First-principles data

compound, symmetry, case, lab value, method, remark, workfunction [eV]
orthorhombic IrSi, #62, "(011) surface, outer planes as cut: Ir2/Si2/Si2/Ir2 at depths of 0.0/0.8/1.9/2.7 Å, axes: 5.6 × 3.3 × 6.3 Å", IrSi (Pnma): work function = 5.08 eV (photoemission in UHV), RPBE//rev-vdW-DF2, not checked against measurements, 4.54